Calculated properties

| Crystal | Symmetry | System | Functional | Remark | Maximum zone-center phonon frequency (no LO-TO splitting) [cm-1] | lab value |
|---|---|---|---|---|---|---|
| Co2MoNb2Ta | Cmmm, #65 | - | SG4 | without LO-TO splitting | 263 | - |
| Al3NbO7 | Cmcm, #63 | - | SevenNet-l3i5 (machine-learned potential) | without LO-TO splitting | 1038 | - |
| Ba2OP2Pb2 | I4/mmm, #139 | - | MACE-MPA-0 (machine-learned potential) | without LO-TO splitting | 194 | - |
| TlZnRhI6 | P312 | on the lattice of TlCdRhI6 | r²SCAN | without LO-TO splitting | 191 | - |
| Cl6CsI | R-3m, #166 | - | r²SCAN+D3(BJ)-ATM | without LO-TO splitting | 288 | - |
| tantalum arsenide | I41md, #109 | - | AM05 | without LO-TO splitting | 260 | highest zone-centre phonon 260.9 cm⁻¹ (non-centrosymmetric body-centred tetragonal, single crystal, 300 K, polarized Raman scattering) |
| FeNi2Te4 | C2/m, #12 | +3% biaxial strain in the (001) plane, other dimensions held | CHGNet 0.3.0 (machine-learned potential) | without LO-TO splitting | 186 | - |
| diplatinum silicide | I4/mmm, #139 | -1.2% biaxial strain in the (100) plane | HSE12 | without LO-TO splitting | 344 | - |
| HfPtPdCu | I-4m2 | +2.4% biaxial strain in the (001) plane | GGA-PBEsol | without LO-TO splitting | 173 | - |
| CsRbAu2Br2F4 | Cm | on the lattice of CsRbAu2Cl2F4 | r²SCAN | without LO-TO splitting | 581 | - |
| AlCdGaSSe3 | P1, #1 | +1% biaxial strain in the (001) plane | r²SCAN | without LO-TO splitting | 414 | - |
| AlMg2Pd2 | Immm, #71 | +1.5% uniaxial strain along [001], other dimensions held | PET-OMAD-S (machine-learned potential) | without LO-TO splitting | 370 | - |
| Nb8Ni3Ru | C2/m, #12 | -3% biaxial strain in the (001) plane | GGA-PBEsol | without LO-TO splitting | 278 | - |
| Ag3Pd5 | Cmmm, #65 | +0.8% uniaxial strain along [010] | GGA-PBEsol | without LO-TO splitting | 212 | - |
| H6Na2Pd | Fm-3m, #225 | +1% uniaxial strain along [001] | r²SCAN+D3(BJ) | without LO-TO splitting | 2012 | - |
| AlP2 | P6/mmm, #191 | - | PET-OMat-S (machine-learned potential) | without LO-TO splitting | 196 | - |